Simulation summary

| compound | space group | case | functional | remark | result | lab value |
|---|---|---|---|---|---|---|
| Cs2Li4AsSb | Pmm2 | neutral O interstitial, 32-atom cell, from the pure elements | hybrid DFT (HSE06) | doubtful: it includes the strain energy of another functional's geometry | formation energy -2.2 eV | - |
| La4PdPSeS | P2/m | - | PET-OMAD-S (machine-learned potential) | - | VRH shear modulus G 25.84 GPa; Hill-averaged Young's modulus 69.54 GPa; highest Gamma-point phonon wavenumber of the calculated cell 259.1 cm⁻¹; energy of mixing ΔE_mix (reference states: La4PdPS2 and La4PdPSe2, both in space group P2/m) -0.938 meV/atom; Poisson's ratio νH in the Hill approximation 0.345; vL (polycrystal) 4.166 km s⁻¹ | - |
| CaCl2 | Pbcn | - | DFT (r2SCAN) | - | calculated largest gap near EF 6.197 eV; calculated energy gap between occupied and unoccupied states 6.197 eV | CaCl2 (Pnnm): band gap = 10.5 eV (single crystal, XPS and quantum yield) |
| Zr5Sn3 | P63/mcm | Sb substituting for Sn, 1 in every 12 substituted | r2SCAN+SOC | doubtful: it includes the strain energy of another functional's geometry | substitution energy E_sub -0.5 eV | - |
| CuO (copper monoxide) | P42/mmc | Br substituting for O, 1 in every 16 substituted | SevenNet-l3i5 (machine-learned potential) | - | substitution energy E_sub 2.2 eV | - |
| L21 MnRu2Ga(110) slab | - | 6.3 Å slab | DFT (r2SCAN) | not the ground state | mean distance to the closest neighbouring atom 2.528 angstrom; film thickness (nucleus to nucleus) 4.540 angstrom; minimum atomic pair distance r_min 2.465 angstrom | - |
| NaHS (sodium sulfhydrate) | R3m | Sb substituting for S, 1 in every 12 substituted | DFT (PBEsol) | - | substitution energy E_sub 3.2 eV | - |
| AlGaSeSTe | Cc | - | DFT (r2SCAN) | doubtful: two programs disagree under PBEsol | optical absorption threshold at 10 per micron 2.995 eV | - |
| 2H-gallium monosulfide | - | Hg substituting for Ga, 1 in every 16 substituted | HSE06+D3(BJ) | - | calculated largest gap near EF 1.824 eV; calculated energy gap between occupied and unoccupied states 0.000 eV | undoped GaS (P63/mmc): band gap = 2.55 eV (derivative of transmittance and reflectance spectra) |
| Ga5AlPSb5 | P1 | neutral P-on-Ga antisite (site 3 of 5), pure-element reservoirs, 24-atom supercell | optPBE-vdW | doubtful: it includes the strain energy of another functional's geometry | formation energy 1.8 eV | - |
| TiPt3Se8 | P-3m1 | neutral Se vacancy (site 3 of 4), 36-atom cell | rVV10 | - | N(E) within ~0.4 eV of EF 0.384 states/eV per atom | - |
| BiSb3Se8 | P1 | - | HSE06+D3 | - | volume per atom 29 Å^3/atom | - |
| NaBeP(100) slab | P4/nmm | 13.1 Å slab | hybrid DFT (HSE06) | - | electron affinity χ 2.0 eV | - |
| Mn2PtAg | F222 | - | DFT (PBEsol) | - | N(E) within ~0.4 eV of EF 0.650 states/eV per atom; spin polarisation of the electronic states near the Fermi level -30.52 %; VRH shear modulus G 55.45 GPa; Hill-averaged Young's modulus 147.4 GPa; largest atomic spin magnetic moment 3.777 μ_B; Poisson's ratio νH in the Hill approximation 0.329 | - |
| Ga-III | I4/mmm | (110) surface, 10.0 Å film | PBEsol+D3 | doubtful: it includes the strain energy of another functional's geometry | surface energy σ 1.0 J m-2 | Ga (Cmce): mean surface energy = 0.77 J/m² (293 K) |
| ZnGa2Se4 | P-42m | Al substituting for Ga, 1 in 8 | TPSSh | - | calculated largest gap near EF 2.063 eV; calculated energy gap between occupied and unoccupied states 2.063 eV | undoped ZnGa2Se4 (phase not stated): band gap = 2.2 eV (298 K, approximate; structure uncertain) |
| MnFe3PtPd | Pmm2 | (110) surface, 8.5 Å film | vdW-DF | - | N(E) within ~0.2 eV of EF 0.941 states/eV per atom; spin polarisation of the electronic states near the Fermi level -58.44 %; largest atomic spin magnetic moment 3.913 μ_B | - |
| CaLa2O2 | I4/mmm | (100) surface, 8.2 Å film | SCAN+rVV10 | doubtful: it includes the strain energy of another functional's geometry | surface energy σ 0.7 J m-2 | - |
| TiVAl2(110) slab | P4/mmm | 3.8 Å slab | DFT (r2SCAN) | - | mean distance to the closest neighbouring atom 2.623 angstrom; film thickness (nucleus to nucleus) 1.960 angstrom; minimum atomic pair distance r_min 2.497 angstrom | - |
| Ca2GeS4(001) slab | Fddd | 3.8 Å slab | hybrid DFT (HSE06) | - | calculated direct band gap 3.506 eV | - |
| RaWF6 | R-3m | - | DFT (r2SCAN) | - | length of lattice vector a 7.854 angstrom; lattice parameter c 7.045 angstrom; density 6.933 g/cm^3; mean distance to the closest neighbouring atom 2.066 angstrom; minimum atomic pair distance r_min 1.955 angstrom | - |
| HoOH(110) slab | F-43m | 9.2 Å slab | DFT (PBEsol) | - | valence band maximum below the vacuum level 3.9 eV | - |
| Hg4BiS2Cl5 | P21 | - | PBE0-1/3 | - | calculated largest gap near EF 4.501 eV; calculated energy gap between occupied and unoccupied states 4.501 eV | band gap = 2.52 eV (powder, diffuse reflectance) |
| Cu3Au-type Ni3Sn | - | Zr substituting for Sn, 1 in every 8 substituted | DFT (r2SCAN) | - | substitution energy E_sub -1.1 eV | - |
| ordered GaSe0.375S0.625 | P3m1 | neutral S-on-Se antisite (site 3 of 3), pure-element reservoirs, 48-atom supercell | r2SCAN+D3(BJ) | - | formation energy -0.4 eV | - |
| Sc3S4 | I4/mmm | neutral missing Sc atom (site 2 of 2), 35-atom host supercell, Sc-rich regime | PET-OMAD-S (machine-learned potential) | - | formation energy 3.5 eV | - |
| Ca2MgNi2 | Immm | (100) surface, 12.4 Å film | hybrid DFT (HSE06) | - | N(E) within ~0.2 eV of EF 0.403 states/eV per atom | - |
| Hf3Ti4C2N5 | R3m | - | r2SCAN+SOC | - | N(E) within ~0.4 eV of EF 0.327 states/eV per atom | - |
| HfSnTaSe6 | R3 | - | revTPSS | - | N(E) within ~0.4 eV of EF 0.255 states/eV per atom | - |
| Ge6C | R3m | neutral interstitial C, 42-atom supercell | DFT (r2SCAN) | - | maximum host-atom displacement 0.886 angstrom | - |
| Ga2S3 | Cm | (010) surface, 5.5 Å film | hybrid DFT (HSE06) | - | electron affinity χ 4.0 eV | - |
| In4NAs3 | Amm2 | neutral missing As atom (site 2 of 2), pure-element reservoirs, 32-atom supercell | DFT (PBEsol) | - | formation energy 0.9 eV | - |